DFT results

Compound  Space group  Method  Result  measured
KLiInAs2  C2/m, No. 12  r²SCAN+rVV10 shifted to the HSE06 gap  refractive index extrapolated to infinite wavelength 3.30; high-frequency dielectric constant 10.9; index of refraction n for 589 nm light 3.39; zero-frequency electronic birefringence Δn(0) 0.585; double refraction for 589 nm light 1.128; direct absorption onset at α = 1 μm⁻¹ 0.68 eV  -
NdTbH2I4  P-6m2, No. 187  r²SCAN+rVV10 shifted to the HSE06 gap  refractive index extrapolated to infinite wavelength 2.30; high-frequency dielectric constant 5.31; index of refraction n for 589 nm light 2.41; zero-frequency electronic birefringence Δn(0) 0.023; double refraction for 589 nm light 0.036; νd 16  -
BiOF  P2_1/c, No. 14  r²SCAN shifted to the HSE06 gap + SOC  refractive index extrapolated to infinite wavelength 2.10; high-frequency dielectric constant 4.40; index of refraction n for 589 nm light 2.18; zero-frequency electronic birefringence Δn(0) 0.063; double refraction for 589 nm light 0.089; νd 18  BiOF (zavaritskite, P4/nmm): refractive index 2.213 (at 589 nm)
olivine-type NaTmGeO4  -  r²SCAN shifted to the HSE06 gap  refractive index extrapolated to infinite wavelength 1.72; high-frequency dielectric constant 2.96; index of refraction n for 589 nm light 1.74; zero-frequency electronic birefringence Δn(0) 0.027; double refraction for 589 nm light 0.028; νd 52  -
KPbCl3  Cmcm  r²SCAN shifted to the HSE06 gap + SOC  refractive index extrapolated to infinite wavelength 1.91; high-frequency dielectric constant 3.66; index of refraction n for 589 nm light 1.98; zero-frequency electronic birefringence Δn(0) 0.019; double refraction for 589 nm light 0.032; νd 17  -
Ra2MnThO6  Fm-3m, No. 225  r²SCAN+U shifted to the HSE06 gap  refractive index extrapolated to infinite wavelength 2.22; high-frequency dielectric constant 4.92; index of refraction n for 589 nm light 2.31; νd 17; direct absorption onset at α = 1 μm⁻¹ 3.84 eV; calculated absorption threshold measured from the band-gap energy 0.08 eV  -
CsK2IrH6  Fm-3m, No. 225  r²SCAN shifted to the HSE06 gap + SOC  refractive index extrapolated to infinite wavelength 1.84; high-frequency dielectric constant 3.39; index of refraction n for 589 nm light 1.89; νd 25; direct absorption onset at α = 1 μm⁻¹ 4.52 eV; calculated absorption threshold measured from the band-gap energy 0.15 eV  -
CsCu2Sc3Se6  C2/m, No. 12  r²SCAN shifted to the HSE06 gap  refractive index extrapolated to infinite wavelength 2.72; high-frequency dielectric constant 7.40; index of refraction n for 589 nm light 3.30; zero-frequency electronic birefringence Δn(0) 0.106; double refraction for 589 nm light 0.279; direct absorption onset at α = 1 μm⁻¹ 1.94 eV  -
CsAcCoO4  P2_1/m, No. 11  r²SCAN+U shifted to the HSE06 gap  refractive index extrapolated to infinite wavelength 1.89; high-frequency dielectric constant 3.59; index of refraction n for 589 nm light 1.97; zero-frequency electronic birefringence Δn(0) 0.111; double refraction for 589 nm light 0.133; νd 14  -
GaCr3HfSe8  R3m, No. 160  r²SCAN shifted to the HSE06 gap  refractive index extrapolated to infinite wavelength 3.11; high-frequency dielectric constant 9.68; index of refraction n for 589 nm light 3.72; zero-frequency electronic birefringence Δn(0) 0.056; double refraction for 589 nm light 0.264; direct absorption onset at α = 1 μm⁻¹ 1.12 eV  -
Na2SnIr2S6  C2/m  r²SCAN shifted to the HSE06 gap  refractive index extrapolated to infinite wavelength 2.72; high-frequency dielectric constant 7.39; index of refraction n for 589 nm light 2.97; zero-frequency electronic birefringence Δn(0) 0.500; double refraction for 589 nm light 0.682; νd 7.3  -
K2PI5  I4mm, No. 107  r²SCAN+rVV10 shifted to the HSE06 gap  refractive index extrapolated to infinite wavelength 2.28; high-frequency dielectric constant 5.18; index of refraction n for 589 nm light 2.62; zero-frequency electronic birefringence Δn(0) 0.393; double refraction for 589 nm light 0.673; direct absorption onset at α = 1 μm⁻¹ 2.56 eV  -
C11H10Br2N4  C2/c, No. 15  r²SCAN+rVV10 shifted to the HSE06 gap  refractive index extrapolated to infinite wavelength 1.82; high-frequency dielectric constant 3.33; index of refraction n for 589 nm light 1.88; zero-frequency electronic birefringence Δn(0) 0.344; double refraction for 589 nm light 0.392; νd 19  -
Rb3Y3SnS8  R-3m, No. 166  r²SCAN+rVV10 shifted to the HSE06 gap  refractive index extrapolated to infinite wavelength 2.18; high-frequency dielectric constant 4.77; index of refraction n for 589 nm light 2.29; zero-frequency electronic birefringence Δn(0) 0.144; double refraction for 589 nm light 0.147; direct absorption onset at α = 1 μm⁻¹ 1.78 eV  -
Pb2V3O9  Cc, No. 9  r²SCAN+U shifted to the HSE06 gap  refractive index extrapolated to infinite wavelength 2.21; high-frequency dielectric constant 4.87; index of refraction n for 589 nm light 2.28; zero-frequency electronic birefringence Δn(0) 0.038; double refraction for 589 nm light 0.044; νd 23  -
Ra2NbMoO6  Fm-3m, No. 225  r²SCAN+U shifted to the HSE06 gap  refractive index extrapolated to infinite wavelength 2.44; high-frequency dielectric constant 5.97; index of refraction n for 589 nm light 2.76; direct absorption onset at α = 1 μm⁻¹ 2.56 eV; calculated absorption threshold measured from the band-gap energy 1.18 eV; direct absorption onset at α = 10 μm⁻¹ 2.66 eV  -
Ag2FeGeS4  I-42m, No. 121  r²SCAN shifted to the HSE06 gap  refractive index extrapolated to infinite wavelength 2.55; high-frequency dielectric constant 6.53; index of refraction n for 589 nm light 2.93; zero-frequency electronic birefringence Δn(0) 0.065; double refraction for 589 nm light 0.195; direct absorption onset at α = 1 μm⁻¹ 2.17 eV  -
AgFe(SO4)2  C2/m, No. 12  r²SCAN+U shifted to the HSE06 gap  refractive index extrapolated to infinite wavelength 1.80; high-frequency dielectric constant 3.24; index of refraction n for 589 nm light 1.88; zero-frequency electronic birefringence Δn(0) 0.041; double refraction for 589 nm light 0.088; direct absorption onset at α = 1 μm⁻¹ 2.59 eV  -
K2PtSe2  Immm, No. 71  r²SCAN+rVV10 shifted to the HSE06 gap  refractive index extrapolated to infinite wavelength 2.38; high-frequency dielectric constant 5.67; index of refraction n for 589 nm light 2.58; zero-frequency electronic birefringence Δn(0) 0.686; double refraction for 589 nm light 0.907; direct absorption onset at α = 1 μm⁻¹ 2.82 eV  -
Ca2CoO4  P21/c  r²SCAN+U shifted to the HSE06 gap  refractive index extrapolated to infinite wavelength 2.07; high-frequency dielectric constant 4.30; index of refraction n for 589 nm light 2.21; zero-frequency electronic birefringence Δn(0) 0.112; double refraction for 589 nm light 0.147; νd 8.7  -
BiCl3  P-31m, No. 162  r²SCAN shifted to the HSE06 gap + SOC  refractive index extrapolated to infinite wavelength 2.13; high-frequency dielectric constant 4.53; index of refraction n for 589 nm light 2.26; zero-frequency electronic birefringence Δn(0) 0.074; double refraction for 589 nm light 0.091; νd 11  -
LiAsSe2  Cc, No. 9  r²SCAN shifted to the HSE06 gap  refractive index extrapolated to infinite wavelength 3.12; high-frequency dielectric constant 9.72; index of refraction n for 589 nm light 3.36; zero-frequency electronic birefringence Δn(0) 0.460; double refraction for 589 nm light 0.629; direct absorption onset at α = 1 μm⁻¹ 1.38 eV  -
RaMg2(AsO4)2  R-3, No. 148  r²SCAN shifted to the HSE06 gap  refractive index extrapolated to infinite wavelength 1.72; high-frequency dielectric constant 2.95; index of refraction n for 589 nm light 1.74; zero-frequency electronic birefringence Δn(0) 0.009; double refraction for 589 nm light 0.009; νd 59  -
liberite (Li2BeSiO4)  -  r²SCAN shifted to the HSE06 gap  refractive index extrapolated to infinite wavelength 1.61; high-frequency dielectric constant 2.58; index of refraction n for 589 nm light 1.62; zero-frequency electronic birefringence Δn(0) 0.008; double refraction for 589 nm light 0.009; νd 86  refractive index 1.622 (liberite, at 589 nm, least principal value)
BiFeO3  P4mm, No. 99  r²SCAN+U shifted to the HSE06 gap  refractive index extrapolated to infinite wavelength 2.37; high-frequency dielectric constant 5.62; index of refraction n for 589 nm light 2.48; zero-frequency electronic birefringence Δn(0) 0.055; double refraction for 589 nm light 0.061; νd 16  BiFeO3 (perovskite, R3c): refractive index 3.22 (at 600 nm, polycrystalline film with some voids, graded-index fit, spectroscopic ellipsometry); BiFeO3 (R3c): size of the birefringence 0.34 (at 550 nm, optically negative, 297 K, retardation measured on an oblique cut)
Ba3MgU2O9  P-3m1, No. 164  r²SCAN+U shifted to the HSE06 gap  refractive index extrapolated to infinite wavelength 2.01; high-frequency dielectric constant 4.04; index of refraction n for 589 nm light 2.05; zero-frequency electronic birefringence Δn(0) 0.015; double refraction for 589 nm light 0.018; νd 35  -
MnZr(AsO4)2  I-4m2, No. 119  r²SCAN+U shifted to the HSE06 gap  refractive index extrapolated to infinite wavelength 1.91; high-frequency dielectric constant 3.65; index of refraction n for 589 nm light 1.94; zero-frequency electronic birefringence Δn(0) 0.112; double refraction for 589 nm light 0.117; νd 42  -
CaAl2Te4  P4/nbm, No. 125  r²SCAN+rVV10 shifted to the HSE06 gap  refractive index extrapolated to infinite wavelength 2.72; high-frequency dielectric constant 7.40; index of refraction n for 589 nm light 2.99; zero-frequency electronic birefringence Δn(0) 0.205; double refraction for 589 nm light 0.280; direct absorption onset at α = 1 μm⁻¹ 2.82 eV  -
CsNaLaCl5  C2/c, No. 15  r²SCAN+rVV10 shifted to the HSE06 gap  refractive index extrapolated to infinite wavelength 1.60; high-frequency dielectric constant 2.56; index of refraction n for 589 nm light 1.62; zero-frequency electronic birefringence Δn(0) 0.025; double refraction for 589 nm light 0.027; νd 44  -
CuMnAu2O6  C2/c  r²SCAN+U shifted to the HSE06 gap  refractive index extrapolated to infinite wavelength 3.46; high-frequency dielectric constant 11.9; index of refraction n for 589 nm light 3.05; zero-frequency electronic birefringence Δn(0) 0.453; double refraction for 589 nm light 1.136; direct absorption onset at α = 1 μm⁻¹ 1.12 eV  -
CaThP2  R-3m, No. 166  r²SCAN+rVV10 shifted to the HSE06 gap  refractive index extrapolated to infinite wavelength 3.34; high-frequency dielectric constant 11.2; index of refraction n for 589 nm light 3.46; zero-frequency electronic birefringence Δn(0) 0.203; double refraction for 589 nm light 0.365; direct absorption onset at α = 1 μm⁻¹ 1.29 eV  -
Mg2Se3O8  C2/c, No. 15  r²SCAN shifted to the HSE06 gap  refractive index extrapolated to infinite wavelength 1.81; high-frequency dielectric constant 3.26; index of refraction n for 589 nm light 1.84; zero-frequency electronic birefringence Δn(0) 0.180; double refraction for 589 nm light 0.203; νd 34  -